Bi<sub>2</sub>SbAsS<sub>6</sub>Se<sub>2</sub> [P1, No. 1] | TPSSh | calculated E<sub>g</sub> 2.0 eV
TiCu<sub>4</sub>Cd [F-43m, No. 216] | GGA-PBEsol | calculated E<sub>g</sub> 0.0 eV
ordered Cu<sub>4</sub>Sn<sub>0.5</sub>Ge<sub>0.5</sub> [P422, No. 89], under uniaxial strain of +0.5% in the [110] direction | r2SCAN+SOC | calculated E<sub>g</sub> 0.0 eV
La<sub>4</sub>Ni<sub>3</sub>PtO<sub>10</sub> [P-1, No. 2], -1% (001) biaxial strain | r²SCAN | calculated E<sub>g</sub> 0.7 eV
Ga4AlP2As3 [Imm2], -1.2% biaxial strain in the (010) plane | r²SCAN | calculated E<sub>g</sub> 1.5 eV
PtCu<sub>3</sub> [Pm-3m, No. 221], under uniaxial strain of +1.5% in the [110] direction | rVV10 | calculated E<sub>g</sub> 0.0 eV; vs experimental value: unstrained PtCu3 (ordered L1_2, Pm-3m): band gap 0 eV (metallic, no gap)
ZnSnSb2 [I-42d], -3% biaxial strain in the (110) plane, other dimensions held | HSEsol+SOC | calculated E<sub>g</sub> 0.4 eV; vs experimental value: unstrained ZnSnSb2 (chalcopyrite, I-42d): band gap 0.4 eV
Ca<sub>8</sub>Pt [Fm-3m, No. 225], at the lattice parameters of Ca<sub>8</sub>Co | LDA | calculated E<sub>g</sub> 0.0 eV
Zn<sub>4</sub>In<sub>2</sub>AsPN<sub>8</sub> [Pm, No. 6] | GGA-PBEsol | calculated E<sub>g</sub> 1.2 eV
La<sub>6</sub>CuAuAl<sub>6</sub>Si<sub>4</sub> [P-62m, No. 189], +1.5% (0001) biaxial strain | GGA-PBEsol | calculated E<sub>g</sub> 0.0 eV
ordered Ga<sub>0.4</sub>Al<sub>0.6</sub>As<sub>0.2</sub>Sb<sub>0.8</sub> [Cm, No. 8] | sX-LDA | calculated E<sub>g</sub> 0.8 eV
MgVSbO<sub>6</sub> [Cm, No. 8] | r²SCAN | calculated E<sub>g</sub> 2.1 eV
In<sub>3</sub>BN<sub>2</sub>P<sub>2</sub> [P3m1, No. 156], pressurized to 6 GPa | HSE06 | calculated E<sub>g</sub> 0.0 eV
BaFePtP<sub>2</sub> [F222, No. 22], under uniaxial strain of -1.5% in the [110] direction | HSE12 | calculated E<sub>g</sub> 0.0 eV
Ag2AuGa4 [C2/m] | HSE06 | calculated E<sub>g</sub> 0.0 eV
MgVF<sub>6</sub> [C2/m, No. 12], C2/m-ordered, unlike-pair fraction 56% | HISS | calculated E<sub>g</sub> 3.9 eV
Pt<sub>5</sub>Mn [P4/mmm, No. 123] | LDA (VWN) (remark: not the ground state) | calculated E<sub>g</sub> 0.0 eV
Ga5As2Sb3 [I-4m2], +2.4% uniaxial strain along [110], other dimensions held | evGW0@r2SCAN | calculated E<sub>g</sub> 0.7 eV
ordered W<sub>0.75</sub>Mo<sub>0.25</sub>S<sub>2</sub> [Imm2, No. 44], -3% (010) biaxial strain | rev-vdW-DF2 | calculated E<sub>g</sub> 1.0 eV; vs experimental value: W0.75Mo0.25S2 (alloy, P63/mmc): band gap 2.27 eV (1 layer, 300 K, scanning tunnelling spectroscopy)
C14H8Se2 [P21/c], at 1.5 GPa | HLE16 | calculated E<sub>g</sub> 2.5 eV
Rb<sub>2</sub>NaNF<sub>6</sub> [Fm-3m, No. 225] | r2SCAN+rVV10 | calculated E<sub>g</sub> 3.2 eV
Zr<sub>2</sub>N<sub>2</sub>O [I4/mmm, No. 139] | DSH | calculated E<sub>g</sub> 3.3 eV
C<sub>10</sub>H<sub>20</sub>N<sub>6</sub>NiO<sub>8</sub>S<sub>2</sub> [P-1, No. 2], pressurized to 0.5 GPa | rVV10 | calculated E<sub>g</sub> 1.4 eV
BaCuSbTe<sub>3</sub> [P2<sub>1</sub>/m, No. 11] | HSE06 | calculated E<sub>g</sub> 1.0 eV
Ir<sub>2</sub>Pd<sub>2</sub>CoNi<sub>3</sub>Si<sub>4</sub> [Fmm2, No. 42] | GGA-PBEsol | calculated E<sub>g</sub> 0.0 eV
C9H7N3OS [P-1] | r2SCAN+D3(BJ) | calculated E<sub>g</sub> 2.4 eV
FePd2Rh [I-4m2] | GGA-PBEsol | calculated E<sub>g</sub> 0.0 eV
Ge<sub>5</sub>Si<sub>2</sub> [R3m, No. 160], pressurized to 6 GPa | r²SCAN | calculated E<sub>g</sub> 0.5 eV
MnCo4Pd [P2/m] | N12 | calculated E<sub>g</sub> 0.0 eV
VS<sub>2</sub>H [R3m, No. 160], at the lattice parameters of TaS<sub>2</sub>H | HSE12s+SOC | calculated E<sub>g</sub> 1.1 eV
GdCuSTe [R-3m, No. 166] | HSE06 | calculated E<sub>g</sub> 1.7 eV
Ta<sub>4</sub>IrMg<sub>3</sub> [Pmmm, No. 47], at the lattice parameters of Ta<sub>4</sub>IrZn<sub>3</sub> | HSE06 | calculated E<sub>g</sub> 0.0 eV